formula; symmetry; case; functional; remark; volume per atom [Å^3/atom]; measured
α-Ti; P63/mmc; -; PBE; -; 17.3; volume 17.66 Å³/atom (diffraction)
ScAlO3; R3c; -2.4% uniaxial strain along [0001]; PBEsol; -; 9.6; unstrained ScAlO3 (Pnma): volume 9.30 Å³/atom (283 K, diffraction)
LiAlPtSn; F-43m; -; PBEsol; -; 16.0; -
ordered K0.5Li0.5TaO3; R3; -; PBE; -; 12.9; -
rock-salt LuS; Fm-3m; -; MACE-MPA-0 (machine-learned potential); -; 19.7; volume 19.12 Å³/atom (diffraction)
PbCdS2; P3m1; at 3 GPa; SevenNet-l3i5 (machine-learned potential); -; 28.8; -
ZrPbSi2O8; Pmmm; at 7.5 GPa; PET-MAD-S 1.6 (machine-learned potential); -; 10.5; -
PbGe; F-43m; -; WC; -; 31.7; -
WTiSi4; C2/m; -; PET-MAD-S 1.6 (machine-learned potential); -; 13.6; -
Pd4S; P-421c; -; PBEsol; -; 14.5; -
Co3In2; P-3m1; -; SevenNet-0 (machine-learned potential); not the ground state; 16.0; -
B2 MnZn; -; -0.8% biaxial strain in the (001) plane; RPBE; -; 14.4; unstrained MnZn (Pm-3m): volume 14.47 Å³/atom (diffraction)
Sc3La; Fm-3m; -; PET-MAD-S 1.6 (machine-learned potential); -; 27.4; -
NaCl-type HfC; -; -; PBEsol; -; 12.2; -
MoSSe; P3m1; +1.5% biaxial strain in the (0001) plane; GFN1-xTB (tight binding); doubtful: it relaxed to a cell whose proportions differ from the given one's by over 8%; 19.5; -
greenockite (CdS); -; -; PET-MAD-S 1.6+D3(BJ) (machine-learned potential); -; 25.0; volume 25.12 Å³/atom (diffraction)
GaAlP2; P-4m2; -1.5% uniaxial strain along [100]; LDA; -; 19.9; -
AuCu3-type ScIn3; Pm-3m; -; MACE-MPA-0 (machine-learned potential); -; 23.3; volume 22.18 Å³/atom (diffraction)
CrAl5; P6322; +1.5% biaxial strain in the (0001) plane; MACE-MPA-0 (machine-learned potential); -; 15.0; -
NaCl-type BaO; -; -; r²SCAN; -; 21.8; -
cubic SrVO3; Pm-3m; spins alternating (110) planes; PBE; -; 11.5; SrVO3 (Pm-3m): volume 11.33 Å³/atom (diffraction)
KLaO2; R-3m; -; PET-OMat-S (machine-learned potential); -; 19.0; volume 18.49 Å³/atom (diffraction)
Zn2GeSiN4; P21; +4.5% biaxial strain in the (100) plane; PBE; -; 11.9; -
SrAl2ZrO6; R32; at 16 GPa; PBEsol; -; 9.5; -